Relaxed structures from a DFT study of Cu on Ti's site in PbTiO3 (P4mm)

They can include metastable forms and reference structures, such as a clean host or a free molecule. Learned potentials proposed many of the starting structures, and made any amorphous part.

A periodic cell (CuO36Pb12Ti11, net moment 3 μB), relaxed in DD-RSH-CAM:
60
Lattice="7.6846 -3.8423 4.4826 3.8423 7.6846 -4.4826 -3.8423 7.6846 4.4826" pbc="T T T"
Pb 3.869 7.719 -4.321
O 3.853 5.74 -2.834
Ti 5.76 5.777 -2.362
O 1.937 1.936 -0.7
O 1.997 5.724 -0.67
O 5.76 5.735 -0.647
O 1.928 9.597 -0.645
Pb 7.682 3.84 0.11
Pb 3.782 3.931 0.104
Pb 0.022 7.685 0.139
Pb 0.006 11.519 0.101
Pb 0.044 3.802 0.179
Pb 3.861 7.721 0.153
Pb 7.692 7.666 0.2
Pb 3.83 11.499 0.184
O 1.948 -0.063 1.643
O -0.088 1.915 1.636
O 7.658 5.747 1.642
O -0.001 9.614 1.636
O 1.939 11.519 1.619
O 5.693 0.042 1.701
O 7.705 1.902 1.685
O 5.715 3.801 1.716
O 9.586 3.824 1.661
O 1.953 3.899 1.667
O 0.01 5.768 1.672
O 3.853 5.782 1.674
O 1.915 7.685 1.667
O 5.768 7.667 1.72
O 3.828 9.595 1.717
O 3.867 1.923 1.814
Cu 1.846 1.914 2.041
Ti 9.641 1.912 2.101
Ti 1.923 5.749 2.15
Ti 9.61 5.743 2.127
Ti 5.747 5.751 2.149
Ti 1.909 9.599 2.134
Ti 5.766 9.609 2.126
Ti 5.878 1.915 2.195
O 5.693 -1.895 3.836
O -1.825 5.768 3.825
O 1.912 9.617 3.836
O 5.741 9.598 3.843
O 5.844 1.915 3.903
O 1.899 5.781 3.866
O 5.753 5.761 3.856
O 1.913 1.926 4.191
Pb 3.81 3.817 4.638
Pb -0.059 7.587 4.559
Pb 3.842 7.688 4.59
O 5.717 0.001 6.143
O 5.768 3.846 6.141
O 0.005 5.725 6.097
O 5.771 7.687 6.102
O 3.859 1.933 6.2
O 1.921 3.86 6.202
O 3.818 5.793 6.153
Ti 5.782 1.924 6.592
Ti 1.909 5.78 6.612
Ti 5.76 5.771 6.566
